First-principles data

MnSi in Cmcm was studied in DFT-r2SCAN, where its incompressibility equals 76 GPa. When MnSi (P213) is measured, the bulk modulus is 167 GPa (X-ray diffraction in a diamond anvil cell).